DFT results

Ba3W2O9 [R-3m] was studied in DFT-PBEsol, where its wavenumber of the lowest-lying optical phonon at the Brillouin zone centre (negative if imaginary) equals 61.77 cm-1, its direction-averaged lattice contribution to the thermal conductivity at 300 K equals 2.945 W/(m·K), its phonon thermal conductivity κ_ph in the plane normal to c at 300 K equals 3.437 W/(m·K), its c-axis κ_lat at 300 K equals 1.961 W/(m·K) and its lattice thermal conductivity (κ_xx + κ_yy + κ_zz)/3 at 300 K with one isotope per element equals 2.950 W/(m·K). Within DFT (r2SCAN), CoNi2Ga [P4/mmm] (-3% uniaxial strain along [001]) is found to have a net magnetic moment μ of 0.54 μ_B/atom. body-centered cubic Ta (+4.5% shear strain between [110] and [001]) was studied in DFT-PBEsol, where its dimensionless electron–phonon coupling λ_el-ph equals 1.036 and its mean free path l_e of conduction electrons at 300 K equals 3.395 nm. In experiments on unstrained Ta (Im-3m), the electron–phonon coupling constant is 0.69 (empirical, from tunnelling or Tc measurements). Zn2Ga2Sn2Bi5Sb [C2] was studied in hybrid DFT (HSE06), where its atomic volume equals 33.4 Å³ per atom. chalcopyrite MgSiP2 [I-42d] (-2.25% uniaxial strain along [001], other dimensions held) was studied in mTASK, where its calculated E_g^dir equals 2.310 eV. Experimentally, unstrained MgSiP2 (chalcopyrite, I-42d) has a band gap of 2.34 eV (UV-vis-NIR transmittance). Within HSE06+D3(BJ), TiPtS4 [P-3m1] is found to have a calculated E_gap of 0.45 eV. InGa5P3As3 [P3m1] was studied in hybrid DFT (HSE06), where its calculated E_gap equals 1.12 eV. Nb2WMo4 [R3m] was studied in DFT-PBEsol, where its wavenumber of the lowest-lying optical phonon at the Brillouin zone centre (negative if imaginary) equals 153.9 cm-1, its ab-plane electron-phonon resistivity at 300 K equals 5.461 μΩ·cm, its phonon contribution to the c-axis resistivity at 300 K equals 5.683 μΩ·cm, its dimensionless electron–phonon coupling λ_el-ph equals 0.265 and its mean free path l_e of conduction electrons at 300 K equals 16.18 nm. KRhSe2 [R3m] (+1.5% biaxial strain in the (0001) plane) was studied in rev-vdW-DF2, where its calculated E_gap equals 0.62 eV. Within hybrid DFT (HSE06), Ti3AlC [Pm-3m] (+2.25% uniaxial strain along [110], other dimensions held) is found to have a density of states within about 0.2 eV of the Fermi energy of 0.450 states/eV per atom, a strain energy per atom of 6.807 meV per atom and a uniaxial stress (+ tensile, − compressive) of 6.589 GPa. Within SevenNet-0 (machine-learned potential), TaPtAl [F-43m] (-2.4% uniaxial strain along [110]) is found to have a strain energy per atom of 2.502 meV per atom and a uniaxial stress (+ tensile, − compressive) of -1.567 GPa. Within MACE-MPA-0 (machine-learned potential), Cu2Ir [Cmcm] is found to have a bulk modulus K of 177 GPa. Within DFT-PBEsol, Ca5Mg [P4/mmm] is found to have an atomic volume of 37.4 Å³ per atom. V4SiSnC2 [P-6m2] was studied in DFT (r2SCAN) (remark: without LO-TO splitting), where its highest phonon wavenumber at q = 0 (without LO–TO splitting) equals 650 cm-1. Within MACE-MPA-0+D3(BJ) (machine-learned potential), AgNCO [Cmcm] (-1% biaxial strain in the (100) plane) (remark: without LO-TO splitting) is found to have a highest phonon wavenumber at q = 0 (without LO–TO splitting) of 2047 cm-1. Within hybrid DFT (HSE06), SrCaHf2N4 [P4mm] (+0.8% biaxial strain in the (001) plane) is found to have a calculated E_g^dir of 2.621 eV.